CaZrNi2Pb (Cmmm), at 2 GPa / PBEsol / mean atomic volume: 18.1 Å^3/atom
Zr3MoN4 (Cmmm), at 3 GPa / MACE-MPA-0 (machine-learned potential) / mean atomic volume: 11.6 Å^3/atom
Mo3ReS8 (P-6m2), at 1.5 GPa / PBE+D3(BJ) / mean atomic volume: 16.7 Å^3/atom
hexagonal Gd2O3 (P-3m1), +0.8% uniaxial strain along [0001] / SevenNet-0+D3(BJ) (machine-learned potential) / mean atomic volume: 14.2 Å^3/atom; vs experiment: unstrained Gd2O3 (Ia-3): volume 15.70 Å³/atom (diffraction)
Ge2Si3C3Sn2 (R3m), +1% biaxial strain in the (0001) plane / LDA / mean atomic volume: 16.3 Å^3/atom
WNb2C3 (P-3m1) / PBE / mean atomic volume: 11.0 Å^3/atom
PbHgSeTe (P3m1) / MACE-MPA-0 (machine-learned potential) / mean atomic volume: 38.9 Å^3/atom
ZrCl4 (P2/c) / LDA / mean atomic volume: 25.0 Å^3/atom; vs experiment: volume 27.82 Å³/atom (diffraction)
ScGaN2 (P4/mmm) / PBEsol / mean atomic volume: 10.5 Å^3/atom
V2CoNiSi2 (R3m) / SCAN / mean atomic volume: 13.1 Å^3/atom
21R-SiC (R3m), +4.5% uniaxial strain along [0001] / non-SCC DFTB (tight binding) / mean atomic volume: 11.0 Å^3/atom; vs experiment: unstrained SiC (P3m1): volume 10.34 Å³/atom (diffraction)
AlB3N4 (Imm2) / PET-OMat-S+D3(BJ) (machine-learned potential) / mean atomic volume: 10.6 Å^3/atom
Re2MoO9 (P4/mmm), -1% uniaxial strain along [110] / PBE / mean atomic volume: 13.7 Å^3/atom
SnGe7 (P3m1) / PBEsol / mean atomic volume: 24.3 Å^3/atom
Mo6InSe8 Chevrel phase, +2% biaxial strain in the (0001) plane / PET-OMat-S (machine-learned potential) / mean atomic volume: 22.2 Å^3/atom
LuPO4 (P6_222) / PET-OMat-S (machine-learned potential) / mean atomic volume: 13.7 Å^3/atom; vs experiment: LuPO4 (I41/amd): volume 11.45 Å³/atom (diffraction)